Benchmark for LiCdSb (F-43m)

Lattice thermal conductivity at 300 K
- experiment: 3.2 W/(m K) (thermal conductivity, polycrystal, 303 K, less the electrons' part, laser flash)
- calculated, Boltzmann equation in r2SCAN: 4.04 W/(m K)
- calculated, r2SCAN+rVV10: 4.4 W/(m K)
- calculated, GGA-PBEsol: 4.011 W/(m K)